First-principles data

tetragonal Si3Ge2Sn (I-4m2) by GFN1-xTB (tight binding) => G_VRH 33.42 GPa, aggregate Young's modulus Y (VRH) 87.68 GPa, elastic stiffness coefficient c11 131.1 GPa, elastic stiffness coefficient c12 41.18 GPa, elastic stiffness coefficient c13 60.55 GPa, elastic stiffness coefficient c33 111.7 GPa
Ca2Mg2PAsI2 (P2/m) by DFT-PBEsol => average volume per atom 27 Å³ per atom
tetragonal AuNi2ZnN (P4/mmm) by DFT-r2SCAN => density of states N(E) averaged over approximately E_F ± 0.2 eV 0.527 states/eV per atom, direction-averaged Drude plasma frequency 3.453 eV, in-plane Drude plasma frequency 3.349 eV, ħω_p,c 3.650 eV, mean ρ_0 × λ over crystal directions 13.51 10⁻¹⁶ Ω m², ρ_0λ within the basal plane 15.50 10⁻¹⁶ Ω m²
rhombohedral VTiC2 (R3m) by DFT-PBEsol => incompressibility 284 GPa
orthorhombic CuIrSr2N2 (Pmmm), in the unit cell of Ca2IrCuN2 by DFT-HSE06 (remark: without LO-TO splitting) => highest optical phonon frequency at Γ 957 cm⁻¹
wolframite-type NbScO4 by DFT-HSE06 => calculated E_g 5.1 eV [experiment: band gap 4.8 eV (monoclinic wolframite-type, powder, UV-vis diffuse reflectance)]
Al4PAsSb2 (R3m) by PET-OMat-S+D3(BJ) (machine-learned potential) => average volume per atom 25 Å³ per atom
tetragonal MnFr2I4Cl2 (I4/mmm) by DFT-HSE06 => largest on-site spin moment 3.757 Bohr magnetons
HfNiZn2 (F-43m), on the lattice of HfPdZn2 by DFT (LDA) (remark: doubtful: differences from other cells or methods may come from unequal k-meshes, smearings or other settings) => lowest optical-branch frequency at the BZ center (negative for an imaginary mode) 109.9 cm⁻¹
tetragonal Ni2RhTa (P4/mmm) by DFT-PBEsol => lowest optical-branch frequency at the BZ center (negative for an imaginary mode) 127.9 cm⁻¹, phonon-limited basal-plane resistivity at 300 K 9.793 uOhm cm, c-axis resistivity due to electron-phonon scattering at 300 K 10.81 uOhm cm, electron-phonon coupling constant λ 0.073, electron mean free path (EMFP) at 300 K 49.51 nm
tetragonal Zn2HgCdTe4 (P-42m) by DFT-r2SCAN => average volume per atom 32 Å³ per atom
Y2LuAlO (P4/mmm) by DFT-PBEsol (remark: without LO-TO splitting) => highest optical phonon frequency at Γ 434 cm⁻¹